{"compound": "SiO2", "space_group": "Pna2_1, No. 33", "system": "under uniaxial strain of +1.5% in the [001] direction", "method": "Tersoff (force field)", "mean atomic volume [Å³/atom]": 16, "experiment": "unstrained SiO2 (P3221): volume = 12.56 Å³/atom (298 K, diffraction)"}
{"compound": "MgCl2", "space_group": "P42/mnm", "method": "MACE-MPA-0 (machine-learned potential)", "mean atomic volume [Å³/atom]": 22, "experiment": "MgCl2 (P-3m1): volume = 22.68 Å³/atom (diffraction)"}
{"compound": "Zn3Sb2", "space_group": "Pn-3m, No. 224", "method": "PET-MAD-S 1.6 (machine-learned potential)", "mean atomic volume [Å³/atom]": 25}
{"compound": "Sn7Si5", "space_group": "P3m1", "method": "PET-OMat-S (machine-learned potential)", "mean atomic volume [Å³/atom]": 29}
{"compound": "Nb4S3Se5", "space_group": "P3m1, No. 156", "system": "(0001) plane strained biaxially by +3%", "method": "GFN1-xTB (tight binding)", "mean atomic volume [Å³/atom]": 17}
{"compound": "SrOs4Sb12", "space_group": "Im-3, No. 204", "method": "r2SCAN+D3(BJ)", "mean atomic volume [Å³/atom]": 24}
{"compound": "LuGaO3", "space_group": "P6_3/mmc, No. 194", "system": "(0001) plane strained biaxially by +0.5%", "method": "PBEsol+D3(BJ)", "mean atomic volume [Å³/atom]": 12}
{"compound": "BaHfTi2O7", "space_group": "Imma, No. 74", "system": "under an applied pressure of 8 GPa", "method": "DFT-r2SCAN", "mean atomic volume [Å³/atom]": 12}